With DFT (PBEsol), we obtain for Hf<sub>6</sub>Al<sub>3</sub>C<sub>2</sub>N in C2/m a V/N of 16.0 A^3/atom.
Calculations on AlNbO<sub>4</sub> in Pnc2 (+1.6% uniaxial strain along [100]) with TM yield a V/N of 10.2 A^3/atom.
Calculations on BaPtAu<sub>4</sub> in Cmmm with r2SCAN+D3(BJ)-ATM yield a V/N of 21.3 A^3/atom.
Calculations on Ga<sub>2</sub>Al<sub>2</sub>PAs<sub>3</sub> in Fmm2 with DFT (PBEsol) yield a V/N of 22.1 A^3/atom.
With DFT (PBEsol), we obtain for Ca<sub>2</sub>HgP<sub>2</sub> in I4/mmm a V/N of 26.5 A^3/atom.
Calculations on TiMo2Sn in Ama2 with SevenNet-0 (machine-learned potential) yield a V/N of 16.9 A^3/atom.
Calculations on Sn<sub>3</sub>Ge<sub>2</sub>Pb in I-4m2 with DFT (PBEsol) yield a V/N of 31.6 A^3/atom.
Calculations on MAX-phase Ti<sub>2</sub>AlN (+1% biaxial strain in the (0001) plane) with DFT-LDA yield a V/N of 12.7 A^3/atom.
With PET-OMAD-S (machine-learned potential), we obtain for Ca<sub>2</sub>Co<sub>2</sub>BSi in Immm a V/N of 17.3 A^3/atom.
With SCAN, we obtain for ZrTaNb<sub>2</sub> in Fm-3m a V/N of 18.9 A^3/atom.
With DFT-LDA, we obtain for AuInSn<sub>2</sub> in P4mm a V/N of 22.6 A^3/atom.
With HSE06 hybrid DFT, we obtain for BaZnO<sub>2</sub> in Cmcm (-1% biaxial strain in the (001) plane) a V/N of 15.4 A^3/atom. When unstrained BaZnO2 (P3121) is measured, the volume is 16.84 Å³/atom (diffraction).